Calculated properties

1. IrS2 in P-1: r²SCAN+rVV10 mean atomic volume 18 Å3/atom [expt.: IrS2 (Pnma): volume = 16.54 Å³/atom (diffraction)]
2. LaInSb2 in P4/mmm, tetragonal: r²SCAN+rVV10 mean atomic volume 28 Å3/atom
3. Ca3NiCu8 in R-3m, rhombohedral: r²SCAN mean atomic volume 16 Å3/atom
4. MgHfZnIn in Pmmm, orthorhombic: r²SCAN mean atomic volume 19 Å3/atom
5. FeAuAl2 in P4/mmm: r²SCAN mean atomic volume 14 Å3/atom
6. BaCdGa4O8 in Imm2, orthorhombic: r²SCAN mean atomic volume 14 Å3/atom
7. cryolite-type Na3TiF6: r²SCAN+U mean atomic volume 13 Å3/atom
8. Hf5Ru6Sn in Immm, orthorhombic: r²SCAN mean atomic volume 17 Å3/atom
9. La3NiPt2Sn3 in P-62m, hexagonal: r²SCAN mean atomic volume 23 Å3/atom
10. WMoO6 in P2_1/c, monoclinic: r²SCAN mean atomic volume 13 Å3/atom
11. Sc2S3 in Pnma, orthorhombic: r²SCAN mean atomic volume 20 Å3/atom
12. Sc3CuAl in Cmcm: r²SCAN mean atomic volume 20 Å3/atom
13. Li3Ni4FeO8 in P-1, triclinic: r²SCAN+U mean atomic volume 9 Å3/atom
14. K3Na(SeO3)2 in P-3m1, trigonal: r²SCAN mean atomic volume 17 Å3/atom
15. NaCaPuF6 in P3, trigonal: r²SCAN+U mean atomic volume 13 Å3/atom
16. In3SnBi in P21/m: r²SCAN+rVV10 mean atomic volume 28 Å3/atom
17. Ba4SiP4 in P4_2/nmc, tetragonal: r²SCAN+rVV10 mean atomic volume 31 Å3/atom
18. ScCuAu4Al2 in R-3m, rhombohedral: r²SCAN mean atomic volume 17 Å3/atom
19. Hf6ZnGa2 in P-62m, hexagonal: r²SCAN mean atomic volume 20 Å3/atom
20. Sr11Os4O24 in I4_1/a, tetragonal: r²SCAN mean atomic volume 14 Å3/atom [expt.: Sr11Os4O24 (C2/c): volume = 14.42 Å³/atom (diffraction)]
21. Cs2AuF6 in C2/m: r²SCAN mean atomic volume 19 Å3/atom
22. PbCuNiF6 in C2/c, monoclinic: r²SCAN+U mean atomic volume 14 Å3/atom
23. CdBO2(OH) in P21/c: r²SCAN mean atomic volume 10 Å3/atom
24. C16H28CoN10O10 in P-1: r²SCAN+rVV10 mean atomic volume 9 Å3/atom
25. FrAm2Ta3O10 in P4/mmm, tetragonal: r²SCAN mean atomic volume 15 Å3/atom
26. La5In4Al in P4/mmm: r²SCAN mean atomic volume 30 Å3/atom
27. Pb(SH)2 in Pm, monoclinic: r²SCAN mean atomic volume 21 Å3/atom
28. CePd2Al in Pnma: r²SCAN mean atomic volume 19 Å3/atom
29. V7Ir in I4/mmm, tetragonal: r²SCAN mean atomic volume 13 Å3/atom
30. Ba2Au4Zn3Al in P-4m2, tetragonal: r²SCAN mean atomic volume 23 Å3/atom
31. Hf2Ni4AlSi3 in P-4m2: r²SCAN mean atomic volume 14 Å3/atom
32. PbCu2F6 in C2/m, monoclinic: r²SCAN+U mean atomic volume 14 Å3/atom